TiCoRu3Si10 [R3m] by PET-OMat-S (machine-learned potential) → lowest zone-center optical phonon frequency (negative if imaginary) 59.35 cm⁻¹
MoSTe, nanosheet, constrained to the HfSTe lattice by HSE06 (remark: doubtful: this k-mesh is coarse for a metal) → work function Φ 5.30 eV
LiMnF$_{3}$ [R$\bar{3}$, #148], -1.5% (11$\bar{2}$0) biaxial strain, out-of-plane dimension fixed by r2SCAN → average nearest-neighbor distance ⟨d$_{NN}$⟩ 1.965 angstrom, shortest Li nearest-neighbour distance 1.938 angstrom, first-shell Li bond distance (max.) 2.103 angstrom
CaLaNi$_{2}$O$_{5}$ [P4/mmm, #123] by PBE+U → heat of formation -2.23 eV per atom
FeHf$_{2}$NbO$_{8}$ [Cmm2, #35] by PBEsol → cell volume per atom 11.7 Å³ per atom
CaHgBi [F-43m] by PET-MAD-S 1.6 (machine-learned potential) → cell volume per atom 30.7 Å³ per atom
Na$_{2}$V$_{2}$B$_{2}$O$_{7}$ [P$\bar{3}$1c, #163] by r2SCAN → total magnetic moment per atom 0.00 μB per atom
TaW$_{2}$MoP$_{4}$ [Pmm2, #25], +2% uniaxial strain parallel to [100] by PBE → average DOS within approximately ±0.2 eV of the Fermi level 0.405 states/eV per atom, total energy per atom referenced to zero strain 4.747 meV per atom, uniaxial stress (tension positive) 5.209 GPa
Li$_{2}$TaSbO$_{6}$ [R$\bar{3}$, #148] by PBEsol (remark: doubtful: it includes the strain energy of another functional's geometry) → heat of formation -2.27 eV per atom
Cu [Fm$\bar{3}$m, #225] by PET-MAD-S 1.6 (machine-learned potential) → isotropic shear modulus μ (Hill approximation) 44.35 GPa, Young's modulus E in the Hill approximation 119.6 GPa, C$_{11}$ 163.9 GPa, C$_{12}$ 115.9 GPa, C$_{44}$ 66.86 GPa, Poisson's ratio (Voigt–Reuss–Hill average) 0.349 [experimental value: shear modulus = 48 GPa (polycrystal, 293 K), Young's modulus = 120 GPa (fcc), C11 = 169 GPa (cubic, single crystal, 298 K, adiabatic), C12 = 122 GPa, C44 = 75.5 GPa (fcc, single crystal, 298 K, adiabatic), Poisson's ratio = 0.3437 (fcc, 300 K, electromagnetic acoustic resonance)]
Li$_{2}$MgSiGe$_{2}$ [R3m, #160] by PET-OMat-S (machine-learned potential) → C$_{44}$ 24.25 GPa
Al$_{2}$AsP [P$\bar{4}$m2, #115] by PBE (remark: without LO-TO splitting) → highest-frequency Γ mode without LO–TO splitting 403 cm⁻¹
w-AlN by PET-MAD-S 1.6+D3(BJ) (machine-learned potential) (remark: without LO-TO splitting) → highest-frequency Γ mode without LO–TO splitting 741 cm⁻¹ [experimental value: AlN (F-43m): highest zone-centre phonon = 646 cm⁻¹ (film, infrared spectroscopic ellipsometry)]
FePt [P$\bar{6}$m2, #187] by PBEsol → cell volume per atom 13.5 Å³ per atom [experimental value: FePt (P4/mmm): volume = 13.80 Å³/atom (diffraction)]
zinc-blende SnGe by PBEsol → bulk modulus B$_{0}$ 53 GPa
CdSnO$_{2}$ [P4mm, #99], constrained to the CaSnO$_{2}$ lattice by LDA → calculated energy band gap 0.46 eV